DFT results

With PBE+U, we obtain for CsInMn2F10 (space group Pmma) a volume of 14.6 Å³/atom.

With PBE, we obtain for rhombohedral GaInPAs (space group R3m, #160) ((0001) biaxial strain, ε = +1%) an energy relative to the unstrained cell of 1.924 meV/atom and a mean in-plane stress, positive in tension of 1.274 GPa.

With LAK, we obtain for Ta2W2Ge3Si5 (space group Pm) a computed band gap of 0.00 eV.

Calculations on rhombohedral magnesium germanium nitride (MgGeN2) (space group R3m, #160) with PBE yield a lowest optical phonon at the zone centre (negative if imaginary) of 150.4 cm⁻¹.

With PBE0@PBE, we obtain for beta-cristobalite silica (space group Fd-3m, #227) ((111) biaxial strain, ε = +0.5%) a computed smallest direct gap of 7.925 eV. In experiments on unstrained SiO2 (P42/mnm), the optical gap is 8.75 eV (single crystal, 290 K, optical absorption threshold).

Calculations on trigonal GaAlN2 (gallium aluminum nitride) (space group P3m1, #156) ((0001) biaxial strain, ε = -3%) with B3LYP yield a computed band gap of 4.60 eV.

Calculations on tetragonal aluminum niobate (AlNbO4) (space group P-4m2, #115) with PBEsol (remark: doubtful) yield a hole mass (harmonic mean over directions) of 1.020 m_e.

Calculations on orthorhombic SnPN3 (space group Amm2, #38) with PBE+D3(BJ) yield a hole mass (harmonic mean over directions) of 0.887 m_e.

Calculations on rhombohedral SrAl2HfO6 (strontium aluminum hafnium oxide) (space group R32, #155) (P = 4 GPa) with LDA (remark: doubtful) yield a hole mass (harmonic mean over directions) of 1.950 m_e.

With LDA, we obtain for rhombohedral BaTiO3 (space group R3m) (+1.2% biaxial strain in the (0001) plane) a computed band gap of 2.21 eV. Measurements on BaTiO3 (P4mm) find a band gap of 3.3 eV (n-type).

With PET-OMat-S (machine-learned potential), we obtain for orthorhombic Li3SbTe4 (space group Amm2, #38) an energy relative to the I-42m order of 13.34 meV/atom.

Calculations on monoclinic Mg2ScVO6 (magnesium scandium vanadium oxide) (space group Cc, #9) with PBE yield a volume of 11.9 Å³/atom.